[PET-OMAD-S (machine-learned potential)] AlTa3 (Cmcm): V/N = 17.1 Å³ per atom
[hybrid DFT (HSE06)] Ti3Zr3CN2 (P-31m), 2/2 superlattice (remark: doubtful: a missing or small moment may come from starting with too little spin, or none): largest atomic spin magnetic moment = 0.000 μB
[PET-OMat-S (machine-learned potential)] PdPtNi2Ge2 (P4mm), 1 + 1 superlattice: V/N = 13.9 Å³ per atom
[hybrid DFT (HSE06)] BiInCdSe (R3m): calculated bandgap energy = 0.00 eV
[DFT (PBEsol)] Cu4AgCo (C2/m), 2/2 superlattice: net magnetization = 0.27 Bohr magnetons per atom
[DFT (r2SCAN)] Zn2CdSeTe2 (C222): E_f = -0.47 eV atom⁻¹
[revTPSS] PtNiNb2 (Pmm2), 1/1 superlattice (remark: doubtful: it includes the strain energy of another functional's geometry): E_f = -0.37 eV atom⁻¹
[DFT (r2SCAN)] NbIrNi4 (F-43m): V/N = 12.0 Å³ per atom
[rVV10] ZrWSe4 (Cm): D(E) averaged from about 0.4 eV below to about 0.4 eV above EF = 0.573 states/eV per atom
[DFT (r2SCAN)] Ta2YLaO8 (P2), 1/1 superlattice: V/N = 13.1 Å³ per atom
[DFT (r2SCAN)] Nb2ZrN (P4/nmm): E_f = -0.95 eV atom⁻¹
[r2SCAN+D3(BJ)] VHfTe4 (P-3m1), 1/1 superlattice: calculated bandgap energy = 0.00 eV
[DFT (r2SCAN)] Ni2Cu2RhTi (Imm2), 1/1 superlattice: average distance from Ni to its 6 nearest neighbors = 2.348 Å
[DFT (PBEsol)] KYbSe2 (P63/mmc): harmonic average of the effective mass of holes over crystal directions = 0.456 mₑ
[hybrid DFT (HSE06)] Y3TiO (Pm-3m): calculated bandgap energy = 0.00 eV
[DFT (r2SCAN)] NiB (Cmcm): V/N = 7.9 Å³ per atom [measured: volume 8.02 Å³/atom (diffraction)]